Calculated properties

crystal  symmetry  system  method  calculated lowest direct bandgap [eV]  experiment
CdMg₂O₄Pb  P4mm  -  LDA  0.987  -
GeSb₂Se₂Te₂  -  two-dimensional structure, +2% uniaxial strain in its plane, at right angles to a shortest lattice vector, other dimensions held  r2SCAN  0.556  -
GaSeTeTl  Fmmm  +1.6% uniaxial strain along [100], other dimensions held  HSE06@PBE  0.701  -
zinc-blende GaN  F-43m  +3% biaxial strain in the (001) plane, other dimensions held  optB88-vdW  1.071  unstrained GaN (zincblende, F-43m): band gap 3.3 eV (low temperature)
SrTiO3  Amm2  +3% uniaxial strain along [001], other dimensions held  B3LYP  4.678  unstrained SrTiO3 (cubic perovskite, Pm-3m): smallest direct gap 3.75 eV
corundum-type diindium trioxide  R3̄c  -  HSE06@PBE  2.711  In2O3 (cubic bixbyite, Ia-3): band gap 2.9 eV
Al₂AsGaN₂  P2₁  -  PBE  2.002  -
TiSnO4  Pnc2  -  r²SCAN0  5.730  -